Task: estimate the PET-OMat-S (machine-learned potential) result for MgFeF4 [Cmmm].
Answer: volume 12 Å³/atom

Q: What does rev-vdW-DF2 give for rhombohedral germanium monoselenide?
A: The volume is 23 Å³/atom.
In experiments on GeSe (Pnma), the volume is 22.57 Å³/atom (diffraction).

Q: What does DFT-r2SCAN give for AgIn2Li [P4/mmm, no. 123]?
A: The volume is 20 Å³/atom.

Task: estimate the DFT-PBE result for NiAs-type chromium(II) telluride.
Answer: volume 23 Å³/atom
Measurements on it find a volume of 21.31 Å³/atom (diffraction).

Q: What does PBE+D3(BJ) give for ZrHf2Se4Te2 [C2/m, no. 12]?
A: The volume is 26 Å³/atom.

Q: What does PET-OMat-S+D3(BJ) (machine-learned potential) give for CuNaCl2 [P3m1, no. 156]?
A: The volume is 23 Å³/atom.

Q: What does DFT-PBE give for PbSeO3 (lead(II) selenite) [P21/m, no. 11]?
A: The volume is 17 Å³/atom.
In experiments on it, the volume is 15.93 Å³/atom (diffraction).

Q: What does MACE-MPA-0 (machine-learned potential) give for GaAl3O6 [R-3, no. 148]?
A: The volume is 10 Å³/atom.

Q: What does PBE+D3(BJ) give for SbVSe4 [P2/m, no. 10]?
A: The volume is 22 Å³/atom.

Q: What does DFT (LDA) give for cristobalite silicon dioxide [P41212, no. 92]?
A: The volume is 14 Å³/atom.
In experiments on it, the volume is 14.27 Å³/atom (diffraction).

Task: estimate the DFT-PBE result for CoMnB2 [Pmn21, no. 31].
Answer: volume 8 Å³/atom

Task: estimate the rev-vdW-DF2 result for VGe2As [R3m, no. 160].
Answer: volume 19 Å³/atom

Q: What does SevenNet-l3i5 (machine-learned potential) give for rutile stannic oxide [P42/mnm, no. 136]?
A: The volume is 13 Å³/atom.
Experimentally, SnO2 (P42/mnm) has a volume of 11.92 Å³/atom (diffraction).

Q: What does DFT-PBEsol give for TaZrN2 [P-3m1, no. 164]?
A: The volume is 11 Å³/atom.

Task: estimate the DFT-r2SCAN result for Pb2SnSiGe4 [I-4, no. 82].
Answer: volume 28 Å³/atom

Task: estimate the PBE+U result for cubic strontium titanium oxide [Pm-3m, no. 221].
Answer: volume 12 Å³/atom
In experiments on it, the volume is 11.85 Å³/atom (diffraction).

Q: What does GFN1-xTB (tight binding) give for Al3BP4 [P-43m, no. 215]?
A: The volume is 19 Å³/atom.

Task: estimate the vdW-DF result for NaCl-type yttrium monoselenide.
Answer: volume 25 Å³/atom
Experiment gives YSe (Fm-3m) a volume of 23.76 Å³/atom (diffraction).

Q: What does MACE-MPA-0+D3(BJ) (machine-learned potential) give for MoWS4 [Cm, no. 8]?
A: The volume is 18 Å³/atom.

Task: estimate the DFT-PBEsol result for CdZn2SeTe2 [P3m1].
Answer: volume 28 Å³/atom

Task: estimate the DFT-PBE result for YSc2N3 [P-3m1, no. 164].
Answer: volume 13 Å³/atom

Task: estimate the PET-OMat-S (machine-learned potential) result for NiPt [P-6m2].
Answer: volume 14 Å³/atom

Task: estimate the DFT-PBE result for GeSi3C3Sn [Pm, no. 6].
Answer: volume 15 Å³/atom

Task: estimate the PET-OMat-S (machine-learned potential) result for MnNaP [P4/nmm, no. 129].
Answer: volume 17 Å³/atom